crystal	symmetry	system	theory	remark	result	experiment
hexagonal Ru3Hf3SiAs2	P-62m	-	DFT (r2SCAN)	-	atomic volume 15.8 A^3/atom	-
hexagonal Ni2Si3	P6_3/mmc	(20-25) face, no spin	DFT (r2SCAN)	-	E_surf 1.72 J m-2	-
tetragonal Mn6La2BaSi6	I4/mmm	(001) face	DFT (r2SCAN)	-	r2SCAN-calculated hydrogen adsorption energy ΔE_H -0.50 eV; r2SCAN-calculated sulfur adsorption energy ΔE_S -2.20 eV; r2SCAN-calculated ΔΔE_ads(H − S) 1.71 eV	-
rhombohedral ordered LaIn0.0625Ga0.9375O3	R-3	-	hybrid DFT (HSE06)	-	calculated VBM–CBM gap 5.44 eV	-
BiSbTe2S	R3m	(0001) surface	r2SCAN+rVV10	from the mean of two unlike faces	ionization potential (semilocal DFT) 4.99 eV; EA (semi-local DFT) 4.53 eV	-
cubic AlTiAu2	Fm-3m	(331) face	DFT (r2SCAN)	-	E_surf 1.30 J m-2	-
monoclinic RhAl15Cu8O32	C2/m	-	r2SCAN+U	-	mass per unit volume 4.81 g/cm³; decomposition energy (negative if stable) 39 meV atom⁻¹	-
MnGa7Ta8F48	P1	-	DFT (r2SCAN)	-	formation energy per atom -3.06 eV atom⁻¹	-
sulvanite NbCu3S4	-	-	HSE06+D3	-	atomic volume 19.8 A^3/atom	volume = 20.80 Å³/atom (294 K, diffraction)
cubic MgBi3Ba4O12	Im-3m	(100) face	DFT (r2SCAN)	-	E_surf 0.87 J m-2	-
monoclinic Gd2CaTe4	C2/m	-	r2SCAN+rVV10	-	atomic volume 35.0 A^3/atom	-
tetragonal AlW2	I4/mmm	-	DFT (r2SCAN)	-	mass per unit volume 14.05 g/cm³; decomposition energy (negative if stable) 117 meV atom⁻¹; cohesive energy E_c 6.49 eV atom⁻¹; N(E_F) 0.74 per eV per atom	-
cubic WZnSrBaO6	F-43m	-	DFT (r2SCAN)	-	modulus of elasticity in shear 68 GPa; Young's modulus (Y) 176 GPa	-
CsCuO2	Cmcm	-	DFT (r2SCAN)	-	formation energy per atom -1.14 eV atom⁻¹	-
hexagonal FeTaB	P-62m	(21-31) face	DFT (r2SCAN)	-	E_surf 3.51 J m-2	-
chalcopyrite GaCuS2	I-42d	-	HSE06+D3	-	calculated VBM–CBM gap 2.34 eV	band gap = 2.35 eV (powder, 295 K, diffuse reflectance)
Bi11In20MoSe48	P1	-	hybrid DFT (HSE06)	-	calculated VBM–CBM gap 1.78 eV	-
cubic SnTa6Sb	Pm-3	(211) face	the study of adsorption in HSE06 (starting from r2SCAN's structures)	-	HSE06-calculated hydrogen adsorption energy ΔE_H -1.00 eV; adsorption energy E_ads of OH calculated with the HSE06 hybrid functional -1.659 eV; ΔE_ads(H) − ΔE_ads(OH) (HSE06) 0.66 eV	-
monoclinic YRa5O6	C2/m	-	DFT (r2SCAN)	-	atomic volume 21.3 A^3/atom	-
triclinic RuBi2Ba3O9	P-1	(01-1) face	the study of adsorption in HSE06+D4 (starting from r2SCAN's structures)	-	adsorption energy E_ads of OH calculated using HSE06 with the D4 dispersion correction 0.794 eV	-
NiNbO4	C2/m	-	DFT (r2SCAN)	the magnetic order is undecided	largest atom-resolved magnetic moment 0.95 μ_B; magnetization 0.16 T; spin polarization ratio at the Fermi energy (absolute value) 100 %; min(E_non-FM) − E_FM 3 meV per magnetic atom	-
BaAu5	P6/mmm	(11-21) surface	DFT (r2SCAN)	-	E_vac − E_F 3.75 eV	-
orthorhombic Bi2PtCa3	Pnma	neutral calcium vacancy (VCa), Ca-rich	DFT (r2SCAN)	-	energy of formation 2.53 eV	-
orthorhombic ordered Ta0.2Nb0.8C	Immm	-	DFT (r2SCAN)	-	mass per unit volume 9.06 g/cm³; decomposition energy (negative if stable) 10 meV atom⁻¹; cohesive energy E_c 7.82 eV atom⁻¹; N(E_F) 0.35 per eV per atom	-
alpha-HgS	-	bismuth atom occupying a sulfur lattice site (BiS)	the study of a defect (r2SCAN+rVV10, against HSE06's band edges)	-	ΔE_f of the defect at midgap under optimal growth conditions for its formation 1.63 eV	-
BaSr3O4	Pm-3m	-	hybrid DFT (HSE06)	-	calculated direct gap E_g^dir 3.93 eV	-
hexagonal Ni5Si3	P6_3/mcm	-	DFT (r2SCAN)	-	mass per unit volume 7.06 g/cm³; decomposition energy (negative if stable) 38 meV atom⁻¹; cohesive energy E_c 5.12 eV atom⁻¹; N(E_F) 0.38 per eV per atom	-
monoclinic Pd5B	P2_1/c	(12-1) face	RPBE	-	E_vac − E_F 4.46 eV	-
trigonal HgSb2	P-3m1	chlorine in an interstitial position (Cl_i)	r2SCAN+rVV10	with one Hg atom pushed out of its site, sensitive to the k-mesh, with the framework broken	binding energy of a single interstitial Cl atom 0.48 eV	-
orthorhombic Pd4GeSb	Pnma	(114) face	DFT (r2SCAN)	-	r2SCAN-calculated hydrogen adsorption energy ΔE_H -0.45 eV; r2SCAN-calculated sulfur adsorption energy ΔE_S -0.85 eV; r2SCAN-calculated ΔΔE_ads(H − S) 0.39 eV	-
cubic CdNi6Pr12	Im-3	-	r2SCAN+rVV10	-	modulus of elasticity in shear 19 GPa; Young's modulus (Y) 51 GPa	-
tetragonal Ga2La4O	I4/mmm	-	DFT (r2SCAN)	-	mass per unit volume 6.06 g/cm³; decomposition energy (negative if stable) 71 meV atom⁻¹; cohesive energy E_c 4.69 eV atom⁻¹; N(E_F) 0.58 per eV per atom	-